Q: What does PBE+D3(BJ) give for 1T-hafnium diselenide (P-3m1)?
A: The mean atomic volume is 24.2 Å³ per atom.

Q: What does PBE+D3(BJ) give for GaIn₃Se₃S (P3m1)?
A: The mean atomic volume is 27.4 Å³ per atom.

Measurements on GaAsO4 (P3121) find a volume of 13.63 Å³/atom (293 K, diffraction).
Task: estimate the DFT (PBE) result for alpha-GaAsO4 (P3121).
Answer: mean atomic volume 14.6 Å³ per atom

Q: What does EAM (force field) give for PdCo (P3m1) (under uniaxial strain of -2.4% in the [0001] direction)?
A: The mean atomic volume is 13.0 Å³ per atom.

Experiment gives ZnCdPt2 (P4/mmm) a volume of 15.22 Å³/atom (diffraction).
Q: What does PET-OMat-S (machine-learned potential) give for ZnCdPt₂ (P4/mmm)?
A: The mean atomic volume is 16.1 Å³ per atom.

Task: estimate the DFT (PBE) result for HgMg₂SeTe₂ (I-4m2) ((001) plane strained biaxially by +2.4%).
Answer: mean atomic volume 32.9 Å³ per atom

When NaNbO3 (R3c) is measured, the volume is 11.93 Å³/atom (84 K, diffraction).
Q: What does DFT (PBE) give for NaNbO3 (R3c)?
A: The mean atomic volume is 12.4 Å³ per atom.

When BP (F-43m) is measured, the volume is 11.68 Å³/atom (diffraction).
Task: estimate the DFT-LDA result for boron phosphide (BP) (Fmm2).
Answer: mean atomic volume 16.0 Å³ per atom

Q: What does DFT (PBEsol) give for LaYPt4Si4 (P4mm)?
A: The mean atomic volume is 17.4 Å³ per atom.

Experimentally, SnAuSc (F-43m) has a volume of 22.04 Å³/atom (diffraction).
Task: estimate the DFT (PBE) result for half-Heusler SnAuSc.
Answer: mean atomic volume 23.0 Å³ per atom

In the lab, Sc (P63/mmc) shows a volume of 24.97 Å³/atom (diffraction).
Q: What does WC give for hcp Sc (P63/mmc)?
A: The mean atomic volume is 23.6 Å³ per atom.

Task: estimate the DFT (PBE) result for TiVO4 (Cm).
Answer: mean atomic volume 11.9 Å³ per atom